Task: estimate the mBJ result for t-Te (ε$_{biax}$ = +3% in the (0001) plane).
Answer: calculated band gap 0.19 eV
In experiments on unstrained Te (P3221), the band gap is 0.33 eV.

Task: estimate the HSE03 result for sulvanite Cu$_3$NbS$_4$.
Answer: calculated band gap 2.46 eV

Task: estimate the TPSS result for Ba2AgSb in Fm-3m (+3% biaxial strain in the (001) plane) (remark: doubtful: the gap is so narrow that the bands may be crossed or inverted).
Answer: calculated band gap 0.13 eV

Task: estimate the DFT-PBE result for Mo2Ga5 in P4/mbm.
Answer: calculated band gap 0.00 eV

Q: What does revPBE give for RuCo2NiSi8 in P4/mmm?
A: The calculated band gap is 0.00 eV.

Task: estimate the HSE06@PBE result for Si$_3$Ge$_5$ in Pm.
Answer: calculated band gap 0.79 eV

Task: estimate the DFT-HSE06 result for AlSb in F-43m.
Answer: calculated band gap 1.75 eV
In experiments on AlSb (F-43m), the band gap is 1.6 eV (sphalerite, 298 K).

Q: What does r2SCAN0 give for ZrSnO$_4$ in Pnc2 (in the TiSnO$_4$ lattice)?
A: The calculated band gap is 6.65 eV.

Q: What does HSE06@PBE give for anti-K2NiF4-type Ba$_4$Sb$_2$O?
A: The calculated band gap is 1.14 eV.

Q: What does DFT-PBEsol give for Ca$_4$Bi$_2$O in I4/mmm ([001] axis strained uniaxially by +1.5%)?
A: The calculated band gap is 0.75 eV.

Task: estimate the GW (G0W0 from PBE) result for Al4P3As in Amm2.
Answer: calculated band gap 2.04 eV

Q: What does DFT-r2SCAN give for AgIn in Cmmm?
A: The calculated band gap is 0.00 eV.